DFT results

Calculations on BaFe2PAs (I4mm) (uniaxially strained by +3.6% along [110]) with LAK yield a density of states within about 0.2 eV of the Fermi level of 0.555 states/eV per atom. With DFT (r2SCAN), we obtain for Sr2ZrNbO6 (P4/mmm) (at 4 gigapascals) a density of states within about 0.2 eV of the Fermi level of 0.220 states/eV per atom. Calculations on HfTe2 (P-3m1) with optB88-vdW yield a density of states within about 0.2 eV of the Fermi level of 0.240 states/eV per atom and a mean Fermi velocity of 4.160 10⁵ m/s. With LDA (VWN), we obtain for HfSiTe (P4/nmm) (remark: doubtful) a density of states within about 0.2 eV of the Fermi level of 0.142 states/eV per atom. With DFT (PBEsol), we obtain for ordered NdAl0.5Ga0.5O3 (R-3) (+1.5% (0001) biaxial strain) a density of states within about 0.2 eV of the Fermi level of 1.484 states/eV per atom, a spin polarisation near the Fermi level of 100 %, a largest spin moment on one atom of 2.842 μB, an energy relative to the unstrained cell of 26.58 meV/atom and a mean in-plane stress, positive in tension of 6.276 GPa. With rSCAN, we obtain for WMoS6 (P4mm) a density of states within about 0.2 eV of the Fermi level of 0.228 states/eV per atom. Calculations on SrCaNb2O6 (Imm2) with LDA+U yield a density of states within about 0.2 eV of the Fermi level of 0.289 states/eV per atom. With optB88-vdW+U, we obtain for NaMoO2 (R-3m) a density of states within about 0.2 eV of the Fermi level of 0.284 states/eV per atom and a mean Fermi velocity of 6.115 10⁵ m/s. Calculations on Li2AgIn (F-43m) with RPBE+SOC yield a density of states within about 0.2 eV of the Fermi level of 0.340 states/eV per atom and a mean Fermi velocity of 9.849 10⁵ m/s. With DFT (r2SCAN), we obtain for MgAgInSn (F-43m) (in the MgAgHgSn lattice) a density of states within about 0.2 eV of the Fermi level of 0.332 states/eV per atom and a mean Fermi velocity of 9.218 10⁵ m/s. With DFT (PBEsol), we obtain for RhTe (P6_3mc) a density of states within about 0.2 eV of the Fermi level of 0.633 states/eV per atom, a shear modulus (Hill average) of 11.56 GPa, a Young's modulus (Hill average) of 32.87 GPa and an energy relative to the P63/mmc structure of 294.5 meV/atom. With DFT (PBEsol), we obtain for MnPtTe2 (Imm2) (+3.6% (001) biaxial strain) a density of states within about 0.2 eV of the Fermi level of 0.657 states/eV per atom, a spin polarisation near the Fermi level of -18.97 %, a largest spin moment on one atom of 3.584 μB and a mean in-plane stress, positive in tension of 3.227 GPa. With DFT (r2SCAN), we obtain for MgW (Cmmm) (-1% (010) biaxial strain) a density of states within about 0.2 eV of the Fermi level of 0.500 states/eV per atom. With DFT (LDA), we obtain for MnTiS2Br2 (Pmm2) a density of states within about 0.2 eV of the Fermi level of 0.605 states/eV per atom, a spin polarisation near the Fermi level of 5.49 % and a largest spin moment on one atom of 3.804 μB. Calculations on PbFe2HfO6 (R32) (in the BaFe2HfO6 lattice) with DFT (PBEsol) yield a density of states within about 0.2 eV of the Fermi level of 0.502 states/eV per atom and a largest spin moment on one atom of 2.679 μB. With DFT (PBE), we obtain for HgTe (P6_3/mmc) (remark: doubtful) a density of states within about 0.2 eV of the Fermi level of 0.245 states/eV per atom. With DFT (PBE), we obtain for a 2D form of HgGaSSe a density of states within about 0.2 eV of the Fermi level of 0.379 states/eV per atom. Calculations on TiTaC2 (R-3m) (uniaxially strained by +1% along [0001]) with DFT (PBEsol) yield a density of states within about 0.2 eV of the Fermi level of 0.299 states/eV per atom, a mean Fermi velocity of 6.759 10⁵ m/s, an energy relative to the unstrained cell of 1.484 meV/atom and a uniaxial stress, positive in tension of 4.648 GPa. With DFT (PBE), we obtain for VNbO4 (I-4m2) (uniaxially strained by -0.75% along [001]) a density of states within about 0.2 eV of the Fermi level of 0.537 states/eV per atom, a spin polarisation near the Fermi level of 89.41 %, a largest spin moment on one atom of 1.706 μB, an energy relative to the unstrained cell of 0.392 meV/atom and a uniaxial stress, positive in tension of -0.732 GPa. With DFT (PBE), we obtain for CdIBr (P4/nmm) a density of states within about 0.2 eV of the Fermi level of 0.134 states/eV per atom. Calculations on rocksalt ZrN with rev-vdW-DF2 yield a density of states within about 0.2 eV of the Fermi level of 0.332 states/eV per atom, a mean Fermi velocity of 10.27 10⁵ m/s, a shear modulus (Hill average) of 155.6 GPa, a Young's modulus (Hill average) of 388.5 GPa, an elastic constant C11 of 560.1 GPa and an elastic constant C12 of 106.3 GPa. In the lab, it shows a shear modulus of 153 GPa (rock salt, average shear modulus), a Young's modulus of 340 GPa (sound velocity), a C11 of 471 GPa (rock salt) and a C12 of 88 GPa (rock salt). Calculations on CuAl (Pm-3m) with r2SCAN+rVV10 yield a density of states within about 0.2 eV of the Fermi level of 0.294 states/eV per atom and a mean Fermi velocity of 9.106 10⁵ m/s. Calculations on PtMoTe4 (P-3m1) with DFT (r2SCAN) (remark: doubtful) yield a density of states within about 0.2 eV of the Fermi level of 0.487 states/eV per atom. With DFT (LDA), we obtain for ScIn2P2As (P-6m2) a density of states within about 0.2 eV of the Fermi level of 0.139 states/eV per atom.